{"compound": "Hg2MgSe3", "space_group": "#186", "method": "r²SCAN", "ρ [g cm⁻³]": 6.437, "average nearest-neighbor distance [Å]": 2.631, "cell parameter a [Å]": 4.325, "cell length c [Å]": 21.10, "average distance from the Hg site to its 4 nearest neighbors [Å]": 2.670}
{"compound": "IrO2", "space_group": "P42/mnm", "system": "-3% uniaxial strain along [001]", "method": "LAK", "atomic volume [A^3/atom]": 10.9, "observed": "unstrained IrO2 (P42/mnm): volume = 10.68 Å³/atom (diffraction)"}
{"compound": "Ca2NaSbO", "space_group": "#123", "method": "PET-OMAD-S+D3(BJ) (machine-learned potential)", "elastic stiffness constant C44 [GPa]": 48.29, "isotropic Poisson ratio (VRH)": 0.181, "isotropic aggregate VP [km/s]": 5.568, "S-wave velocity of the polycrystalline material [km/s]": 3.476, "Debye temperature from elastic constants [K]": 422.1}
{"compound": "CdBaSe2O6", "space_group": "#148", "method": "r²SCAN+D3(BJ)", "electron band mass [m_e]": 2.39}
{"compound": "InGaBSb3", "space_group": "Cc", "method": "HISS", "theoretical minimum direct band gap [eV]": 1.308, "reciprocal of the direction-averaged inverse hole effective mass [m_e]": 0.183}
{"compound": "Ga3PdPt2Mg3", "space_group": "#189", "method": "r²SCAN", "remark": "doubtful", "DOS within ~0.2 eV of EF [states/eV per atom]": 0.278}
{"compound": "Ga2AlAs2P", "space_group": "Cm", "method": "GW (G0W0 from r²SCAN)", "theoretical bandgap [eV]": 2.05}
{"compound": "Sr2GeO4", "space_group": "P21/m", "method": "PBEsol+D3(BJ)", "remark": "doubtful: it includes the strain energy of another functional's geometry", "ΔHf [eV atom⁻¹]": -2.58}
{"compound": "B2 AlRu", "system": "-1.5% biaxial strain in the (110) plane", "method": "PET-MAD-S 1.6 (machine-learned potential)", "remark": "without LO-TO splitting", "ω_max(Γ) [cm-1]": 353}
{"compound": "ilmenite NiTiO3", "space_group": "R-3", "system": "+1.5% uniaxial strain along [1-100]", "method": "HSE06", "remark": "not the ground state", "average lateral strain [%]": -0.485}
{"compound": "ordered HfSe1.5Te0.5", "space_group": "#8", "method": "r²SCAN+D3(BJ)", "atomic volume [A^3/atom]": 26.9}
{"compound": "GeNb2SiSb2", "space_group": "P-4m2", "method": "HSE06", "DOS within ~0.4 eV of EF [states/eV per atom]": 0.167}
{"compound": "Zr3S5Te", "space_group": "#156", "system": "+3% uniaxial strain along [11-20], other dimensions held", "method": "BEEF-vdW", "DOS within ~0.2 eV of EF [states/eV per atom]": 0.240, "E_strained − E_unstrained [meV atom⁻¹]": 7.024, "uniaxial stress σ (positive in tension) [GPa]": 2.953}
{"compound": "Nb2LuLaO8", "space_group": "#8", "method": "r²SCAN", "atomic volume [A^3/atom]": 13.4}
{"compound": "MgRbH2Cl", "space_group": "#123", "method": "PBEsol+D3(BJ)-ATM", "largest normal-mode wavenumber at the simulation cell's Brillouin-zone center [cm-1]": 1044}
{"compound": "ZnAgAsO4", "space_group": "Cmcm", "method": "MACE-MPA-0+D3(BJ) (machine-learned potential)", "lowest q = 0 optical phonon frequency ν_opt (minus sign if imaginary) [cm-1]": -36.70}
{"compound": "BiHgBaNa", "space_group": "#216", "method": "MN15-L", "theoretical bandgap [eV]": 0.72}
{"compound": "Ra3Sr3Se2O4", "space_group": "P-1", "system": "on the lattice of Ra3Sr3S2O4", "method": "HSE06", "theoretical bandgap [eV]": 2.84}
{"compound": "half-Heusler PdZrGe", "method": "LDA", "reciprocal of the direction-averaged inverse hole effective mass [m_e]": 0.526, "Voigt–Reuss–Hill shear modulus [GPa]": 62.00, "Young's modulus (Voigt–Reuss–Hill average) [GPa]": 164.0, "elastic stiffness constant C11 [GPa]": 213.0, "elastic stiffness constant C12 [GPa]": 125.0}
{"compound": "In2Ga3N5", "space_group": "I-4m2", "method": "AM05", "theoretical minimum direct band gap [eV]": 0.542, "observed": "In2Ga3N5 (alloy, P63mc): band gap = 2.05 eV (film, optical transmission)"}
{"compound": "ZnCuPt2", "space_group": "#123", "method": "HISS", "lowest q = 0 optical phonon frequency ν_opt (minus sign if imaginary) [cm-1]": 112.4}
{"compound": "LaGe5", "space_group": "#71", "method": "r²SCAN", "DOS within ~0.4 eV of EF [states/eV per atom]": 0.389}
{"compound": "SnGeTe3", "space_group": "#148", "method": "rVV10", "DOS within ~0.2 eV of EF [states/eV per atom]": 0.493}
{"compound": "SrCu", "space_group": "Cmcm", "method": "LDA", "DOS within ~0.2 eV of EF [states/eV per atom]": 0.554, "⟨vF⟩ [10⁵ m/s]": 5.481}
{"compound": "In3GaSb4", "space_group": "P-4m2", "method": "HSEsol", "S-wave velocity of the polycrystalline material [km/s]": 2.153, "Debye temperature from elastic constants [K]": 223.8}
{"compound": "As3PS6", "space_group": "Pm", "method": "r²SCAN", "electron band mass [m_e]": 0.30}
{"compound": "Ga3NPSb", "space_group": "#156", "system": "at 4 GPa", "method": "r²SCAN", "atomic volume [A^3/atom]": 18.9}
{"compound": "Al2Te4Se", "space_group": "I4/m", "method": "PBEsol", "S-wave velocity of the polycrystalline material [km/s]": 1.965, "Debye temperature from elastic constants [K]": 209.4}
{"compound": "Ni2Y2Te", "space_group": "#187", "method": "PBEsol", "remark": "without LO-TO splitting", "ω_max(Γ) [cm-1]": 260}
{"compound": "Ta2AlLaO8", "space_group": "#10", "method": "RS-DDH", "theoretical bandgap [eV]": 4.45}
{"compound": "ordered Cd0.75Zn0.25O", "space_group": "#215", "method": "MACE-MPA-0+D3(BJ) (machine-learned potential)", "remark": "without LO-TO splitting", "ω_max(Γ) [cm-1]": 490}
{"compound": "Ba2SeH2", "space_group": "#139", "system": "+1% biaxial strain in the (100) plane", "method": "HSE06", "lowest q = 0 optical phonon frequency ν_opt (minus sign if imaginary) [cm-1]": 68.85}